First-principles data

Formula, Space group, System, Theory, Remark, Result, measured
zincblende GaAs, "F-43m, cubic", -, DFT (LDA), -, isotropic Poisson ratio (VRH) 0.246; calculated Vickers hardness (empirical relation) 6.913 GPa; longitudinal sound speed in the polycrystalline material 4.997 km/s; transverse wave speed cT in a polycrystalline solid 2.901 km/s; θD from elastic constants 341.6 K, "Poisson's ratio 0.25, microindentation hardness 721 kgf/mm² (zinc blende, 20 g load, PMT-3 microhardness tester), longitudinal speed of sound 5.12 km/s, transverse speed of sound 3.35 km/s (300 K), Debye temperature 344 K (zincblende, 300 K)"
tetragonal CrB, -, -, rev-vdW-DF2, -, mean atomic volume 8 Å^3/atom, CrB (Cmcm): volume 8.50 Å³/atom (diffraction)
tetragonal NiFe, "P4mm, tetragonal", -, DFT-PBE, -, mean density of states in a window of roughly ±0.2 eV centred on EF 0.745 states/eV per atom; spin polarization ratio near the Fermi energy -47.77 %; largest atomic spin magnetic moment 2.650 Bohr magnetons, "Fe0.5Ni0.5 (alloy, Fm-3m): ordered moment 2.6 μB (for Fe, neutron diffraction and magnetometry)"
Ge2Si3, C2/m, "+2% biaxial strain in the (001) plane, other dimensions held", GFN1-xTB (tight binding), -, hole effective mass (harmonic mean over directions) 0.216 m0; strain energy 9.853 meV/atom; average in-plane stress (tensile positive) 3.241 GPa, -
rhombohedral InFe3O6, "R3, rhombohedral", under biaxial strain of -2% in the (0001) plane, DFT-PBEsol, -, unit-cell edge length a 5.032 Å; cell parameter along the c axis 14.12 Å; theoretical density 6.085 g cm⁻³; mean nearest-neighbour distance 1.935 Å; d_min(O–first shell) 1.912 Å; distance from O to its farthest first-shell neighbor 2.248 Å, -
tetragonal Re2MoO9, "P4/mmm, tetragonal", under biaxial strain of +2.4% in the (001) plane, DFT-PBE, doubtful, strain energy 27.95 meV/atom, -
NiCu7In4, P-3m1, at 16 GPa, DFT (LDA), -, mean density of states in a window of roughly ±0.4 eV centred on EF 0.241 states/eV per atom, -
LiCrMn3O8, R3m, -, PBE+U, -, unit-cell edge length a 5.825 Å; cell parameter along the c axis 14.59 Å, -
orthorhombic ordered W0.5Mo0.5N, "Pmm2, orthorhombic", "(010) plane strained biaxially by +4.5%, remaining dimensions unchanged", DFT-PBEsol, doubtful: it includes the strain energy of another functional's geometry, strain energy 147.9 meV/atom, -
tetragonal CdSnS2, "P4mm, tetragonal", pressurized to 1 GPa, rev-vdW-DF2, -, mean density of states in a window of roughly ±0.2 eV centred on EF 0.183 states/eV per atom; avg. Fermi velocity vF 3.915 10⁵ m/s, -
orthorhombic FeCoPd, "Pmm2, orthorhombic", -, SevenNet-l3i5 (machine-learned potential), doubtful: it relaxed to a cell whose proportions differ from the given one's by over 8%; without LO-TO splitting, highest Γ-point phonon frequency 312 cm-1, -
tetragonal Ni2PCl, "P-4m2, tetragonal", "(001) plane strained biaxially by +3%, remaining dimensions unchanged", DFT-PBE, without LO-TO splitting, highest Γ-point phonon frequency 449 cm-1, -
tetragonal Ba3ZrTi2O9, "P4mm, tetragonal", "(001) plane strained biaxially by +2%, remaining dimensions unchanged", DFT-PBEsol, -, strain energy 12.25 meV/atom; average in-plane stress (tensile positive) 7.247 GPa, -
trigonal ordered Si0.5Ge0.5, "P3m1, trigonal", under biaxial strain of +1.5% in the (0001) plane, DFT-PBEsol, -, ε⊥ (normal to the (0001) plane) -0.606 %, -
CrO3, Ama2, +2% uniaxial strain along [100], r2SCAN+D3(BJ), -, mean atomic volume 14 Å^3/atom, unstrained CrO3 (Ama2): volume 14.71 Å³/atom (diffraction)
cubic ordered Si0.5Sn0.5, "Fm-3m, cubic", -, MACE-MPA-0 (machine-learned potential), -, E − E(C222) 19.87 meV/atom, -